When Cu2CdGeSe3S in Cm is calculated with HSE06, the calculated least direct gap is 1.05 eV.
We ran HSE06 on tetragonal NaGdO2 in I41/amd, no. 141 and found that its calculated least direct gap is 5.47 eV.
We ran HSE06 on hexagonal GdInO3 and found that its calculated least direct gap is 3.67 eV.
When SrAlIO6 in P312 is calculated with HSE06, the calculated least direct gap is 5.04 eV.
When trigonal Cu6I5Br in P3m1, no. 156 is calculated with HSE06, the calculated least direct gap is 2.56 eV and the calculated band gap with spin-orbit coupling is 2.25 eV.
We ran HSE06 on monoclinic Ga2AlAsS3 in Cm, no. 8 and found that its calculated least direct gap is 1.91 eV and its calculated band gap with spin-orbit coupling is 1.88 eV.
When orthorhombic Ag2SnTeS2 in Cmc21, no. 36 is calculated with HSE06, the calculated least direct gap is 1.10 eV and the calculated band gap with spin-orbit coupling is 1.05 eV.
When CuScS2 (P3m1) is measured, the smallest direct gap is 2.3 eV (optical absorption). When trigonal CuScS2 in P3m1, no. 156 is calculated with HSE06, the calculated least direct gap is 2.67 eV.
We ran HSE06 on orthorhombic Na2UO4 in Pccn, no. 56 and found that its calculated least direct gap is 4.03 eV.
When triclinic CaAgF5 in P-1, no. 2 is calculated with r2SCAN, the calculated least direct gap is 0.58 eV.
We ran HSE06 on monoclinic In3AsP2 in Cc, no. 9 and found that its calculated least direct gap is 1.07 eV.
We ran HSE06 on orthorhombic Ag4HfTe4 in Pbam, no. 55 and found that its calculated least direct gap is 0.54 eV.
We ran HSE06 on rhombohedral CaTi(BO3)2 in R-3, no. 148 and found that its calculated least direct gap is 4.91 eV.
When rhombohedral CaSnO3 in R-3, no. 148 is calculated with HSE06, the calculated least direct gap is 5.08 eV.
Experimentally, K2HgSnSe4 (tetragonal) has a band gap of 2.01 eV. When tetragonal K2HgSnSe4 in I-42m, no. 121 is calculated with HSE06, the calculated least direct gap is 2.44 eV and the calculated band gap with spin-orbit coupling is 2.30 eV.
When Ba2InSbS5 in Pnma is calculated with r²SCAN+rVV10, the calculated least direct gap is 2.40 eV.